orthorhombic LaLuO3 was studied in r²SCAN+rVV10, where its volume equals 14 Å³/atom.

CdZn2Te3 (Cc) was studied in an optimally tuned hybrid with spin-orbit coupling, where its computed band gap equals 2.1 eV.

Within HSE06, SrBi2Nb2O9 (Cmc2_1) is found to have a computed band gap of 3.6 eV. When it is measured, the band gap is 3.43 eV (powder, UV-visible absorption edge).

Within LDA, a Sc2MgN(0001) slab (P6_3/mmc) is found to have a surface energy of 1.1 J/m2.

The (210) surface of ZrPtGe (Pnma) was studied in the study of adsorption in BEEF-vdW (on RPBE's structures), where its spread of the adsorption energy of O over BEEF-vdW's ensemble equals 0.22 eV, its spread of the adsorption energy of OOH over BEEF-vdW's ensemble equals 0.33 eV and its spread of the adsorption energy of O less that of OOH over BEEF-vdW's ensemble equals 0.24 eV.

Within r²SCAN, Ca4CeN4 (C2/m) is found to have a net magnetic moment of 0.0 μB/atom.

Within r²SCAN, ZnInAsSe (Pmn2_1) is found to have a density of 5.41 g/cm³, an energy above competing phases of 32 meV/atom and a cohesive energy of 2.90 eV/atom.

a Mg2CuZn(110) slab (Fm-3m) was studied in r²SCAN (remark: on (110), C next to Mg, H to Cu), where its energy of CH4's fragments side by side in r2SCAN equals 0.39 eV.

n=2 Ruddlesden-Popper Rb2SrNb2O7 was studied in r²SCAN, where its shear modulus equals 47 GPa and its Young's modulus equals 120 GPa.

YMgPd (P-62m) was studied in r²SCAN, where its formation energy equals -0.7 eV/atom.

LaAgCdAs2 (P3m1) was studied in r²SCAN+rVV10, where its bulk modulus equals 73 GPa.

Mg8Sn8Sb15P (C2) was studied in HSEsol, where its density equals 4.71 g/cm³ and its energy above competing phases equals 38 meV/atom.